DFT results

MgCd2Zn3S6 (P3m1) | PET-MAD-S 1.6 (machine-learned potential) | bulk modulus 65 GPa
Y2VPt3 (R-3m) | PBEsol | bulk modulus 164 GPa
IrRhCdAl (F-43m) | PET-OMat-S (machine-learned potential) | bulk modulus 181 GPa
CsRbCa2As2 (P4mm) | PET-MAD-S 1.6 (machine-learned potential) | bulk modulus 22 GPa
calcite LuBO3 (R-3c) | r2SCAN | bulk modulus 161 GPa
Ca2AuCu (Fm-3m) | HSE06 | bulk modulus 42 GPa
VGeP (I4mm) | HSE06 | bulk modulus 158 GPa
Mg4Cd2Te3S3 (P1) | PBEsol | bulk modulus 46 GPa
Al8N5P3 (P3m1) | PET-OMat-S (machine-learned potential) | bulk modulus 123 GPa
KInH2 (Cmcm) | PBEsol0 | bulk modulus 17 GPa
Zr8FeNi3 (P422) | MACE-MPA-0 (machine-learned potential) | bulk modulus 119 GPa
Pt5Al (P4/mmm) | HSE06 | bulk modulus 250 GPa
La3Zn2Ga (P4/mmm) | PET-OMat-S (machine-learned potential) | bulk modulus 46 GPa
Pb2CGe (P-4m2) | PET-OMat-S (machine-learned potential) | bulk modulus 52 GPa
AlN (Fm-3m) | PET-OMAD-S (machine-learned potential) | bulk modulus 252 GPa; vs experimental value: bulk modulus = 304 GPa (shock compression equation of state)
VAu5 (P2/m) | PBEsol | bulk modulus 167 GPa
NaCaAlH6 (F-43m) | PBEsol | bulk modulus 40 GPa
cubic AlAs | PBEsol | bulk modulus 72 GPa; vs experimental value: bulk modulus = 74 GPa (zincblende)
In4AlAs2P3 (Imm2) | PET-OMAD-S (machine-learned potential) | bulk modulus 62 GPa
CsZnSb (R3m) | LDA | bulk modulus 28 GPa
Zn2In (Cmcm) | HSE06 (remark: doubtful: the cell is unstable against strain in DFT) | bulk modulus 56 GPa
M'-LuTaO4 (P2/c) | PBEsol | bulk modulus 148 GPa
Ga2Al3Se8 (C2/m) | MACE-MPA-0 (machine-learned potential) | bulk modulus 51 GPa
Ca2PdSn (P4/mmm) | PBEsol | bulk modulus 50 GPa
Sr2CuO2Cl (R-3m) | PET-MAD-S 1.6+D3(BJ) (machine-learned potential) | bulk modulus 57 GPa
Ti3TaNb2W3Al3 (Cmm2) | PET-OMAD-S (machine-learned potential) | bulk modulus 159 GPa
BaSWO6 (P3) | PBEsol | bulk modulus 47 GPa
RuAg4 (R-3m) | PBEsol | bulk modulus 149 GPa
V2PdN (R-3m) | PBEsol | bulk modulus 236 GPa
Hf2NbSn (P4/mmm) | PET-OMat-S (machine-learned potential) | bulk modulus 120 GPa
Ba2TlVO6 (I4/m) | PBEsol | bulk modulus 142 GPa
ordered Cs0.75K0.25Au (Pm-3m) | PET-MAD-S 1.6 (machine-learned potential) | bulk modulus 11 GPa